DFT results

| Compound | Space group | System | expt. | Theory | Result |
|---|---|---|---|---|---|
| LuNb3H8 | Pm-3m | - | - | DFT-PBE | calculated band gap 0.00 eV |
| tetragonal MgPdF₄ | I4̄, #82 | - | - | hybrid DFT (HSE06) | calculated least direct gap 3.29 eV |
| orthorhombic Cu₂ZnSnSe₄ (copper zinc tin selenide) | Pmm2, #25 | temperature: 600, doping: 20 | - | a relaxation time of 10 fs in r2SCAN with spin-orbit coupling | peak power factor with electrons at 600 K for 10 fs 16.6 μW/(cm K²); peak power factor with holes at 600 K for 10 fs 32.9 μW/(cm K²) |
| orthorhombic KLi₂Sb | Pmmn, #59 | - | - | r2SCAN+rVV10 | volume 27.0 Å³/atom |
| orthorhombic GeSe (germanium(II) selenide) | Pnma, #62 | - | GeSe (orthorhombic, Pnma): density 5.52 g/cm³ | r2SCAN+D4 | density 5.22 g/cm³; energy above competing phases 22 meV/atom |
| monoclinic ScGaO₃ | C2/m, #12 | - | - | DFT (r2SCAN) | density 4.59 g/cm³; energy above competing phases 0 meV/atom; cohesive energy 6.05 eV/atom |
| hexagonal Cs₃OCl | P6₃/mmc, #194 | - | - | r2SCAN+rVV10 | formation energy -1.65 eV/atom |
| CsLi2Cl3 | I4/mmm | - | - | hybrid DFT (HSE06) | calculated least direct gap 7.06 eV |
| orthorhombic Ta₂O₃Cl₄ | Pnma, #62 | - | - | an optimally tuned hybrid (PBE-based) | tuned share of exact exchange at short range 45.6 %; spread of the Wannier function that it's tuned on 1.31 Å² |
| trigonal GaTeBr | P3m1, #156 | - | - | r2SCAN+rVV10, averaged at 300 K | mean hole mass 0.84 mₑ |
| tetragonal Cd₂SbI | P4̄m2, #115 | - | - | DFT (r2SCAN) | electronic permittivity by r2SCAN 7.58 |
| monoclinic RbSbSeS | Cc, #9 | - | - | hybrid DFT (HSE06) | calculated least direct gap 2.25 eV |
| BaP2O6 | P21/c | - | BaP2O6 (amorphous): refractive index 1.585 (at 589.3 nm, melt-quenched metaphosphate glass, nominal composition) | r2SCAN, of the electrons alone, at long wavelengths | birefringence 0.021; refractive index 1.641 |
| tetragonal Hf₂Ni | I4/mcm, #140 | - | volume 17.95 Å³/atom (diffraction) | DFT (r2SCAN) | volume 17.7 Å³/atom |
| orthorhombic Na₂ZnBr₄ | Pnma, #62 | - | volume 29.81 Å³/atom (diffraction) | r2SCAN+rVV10 | volume 28.7 Å³/atom |
| MgPdH | P4/mmm | - | - | DFT (r2SCAN) | formation energy -0.46 eV/atom |
| LaRhSbO | P4/nmm | - | - | DFT (r2SCAN) | formation energy -2.05 eV/atom |
| ScVB4 | P6/mmm | - | - | DFT (r2SCAN) | resistivity at 300 K of a square wire 8 nm wide in r2SCAN 24.0 μΩ cm |
| hexagonal Ta₂GeC | P6₃/mmc, #194 | - | - | DFT (r2SCAN) | spin polarisation of the current, negative for the minority spin 0.0 %; lowest plasma frequency of any direction 4.53 eV; highest plasma frequency of any direction 5.15 eV; resistivity times mean free path 15.1 10⁻¹⁶ Ω m²; resistivity times mean free path, along the best axis 13.0 10⁻¹⁶ Ω m²; resistivity times mean free path, along the worst axis 16.5 10⁻¹⁶ Ω m² |
| tetragonal Zr₂Cd | I4/mmm, #139 | - | - | DFT-PBEsol | density 7.66 g/cm³; states at Fermi level 0.80 per eV per atom |
| AcC6 | P6/mmm | - | - | DFT-PBEsol | mean linear thermal expansion at 300 K in the full quasi-harmonic approximation by PBEsol 3.8 10⁻⁶/K; share of the other modes' expansion at 300 K that stiffening modes cancel, by PBEsol 11 % |
| trigonal Ge₂TeCl₂ | P3̄m1, #164 | - | - | r2SCAN+rVV10 | formation energy -0.48 eV/atom |
| tetragonal PaSbO₄ | I4₁/amd, #141 | - | - | DFT (r2SCAN) | density 8.74 g/cm³; cohesive energy 6.09 eV/atom |
| tetragonal Na₃BeF₅ | P4/nmm, #129 | - | - | DFT (r2SCAN) | static dielectric constant 5.5 |
| hexagonal CaGa₂ | P6₃/mmc, #194 | - | - | DFT (r2SCAN) | magnetic moment 0.00 μB/atom |
| orthorhombic Cu₂GeS₃ (copper germanium sulphide) | Cmc2₁, #36 | - | - | DFT (r2SCAN) | electronic permittivity 10.22; lowest optical vibration at Γ 64 cm⁻¹; highest vibration at Γ, with the longitudinal shift 418 cm⁻¹ |
| tetragonal Na₂ZnGeSe₄ | I4̄, #82 | - | - | r2SCAN+rVV10 | volume 25.6 Å³/atom |
| L10 PdZn | - | - | - | DFT (r2SCAN) | resistivity at 300 K 3.9 μΩ cm |
| rhombohedral LiPt₂Cu₂ | R3̄m, #166 | - | - | DFT (r2SCAN) | volume 13.3 Å³/atom |
| AcBiNb2O8 | C2 | - | - | DFT (r2SCAN) | volume 14.0 Å³/atom |
| rhombohedral SrBe₃O₄ | R3, #146 | - | - | DFT (r2SCAN) | formation energy -2.91 eV/atom |
| cubic Th₃TlN | Pm3̄m, #221 | - | - | DFT-PBEsol | phonon-limited resistivity at 300 K along the best direction 24.03 μΩ cm; ratio of the highest to the lowest resistivity by direction 1.00; phonon-limited resistivity at 77 K by Ziman's formula 4.90 μΩ cm; rise of the phonon-limited resistivity with temperature at 300 K 0.36 % per K; Drude lifetime of the electrons at 300 K 8.9 fs; plasma energy in PBEsol 4.79 eV |